MAX-phase Cr2AlC: calculated and measured properties

Debye temperature. Calculations give 732 K with PBE, 811.3 K with HSE06, 738 K with r²SCAN, 749 K with vdW-DF-cx, 444.8 K with SevenNet-0 (machine-learned potential), 684 K with BLYP, 715 K with RPBE, 766 K with PBEsol, 707 K with HSEsol, 727 K with rVV10, 759 K with PBE+D3, 744 K with r²SCAN+rVV10, 779 K with LDA and 746 K with r²SCAN+D4. Measurements give 673 K (211 MAX phase, calorimetric), 648 K (211 MAX phase, calorimetric) and 644 K (polycrystal, from elastic constants, ultrasonic speeds of sound).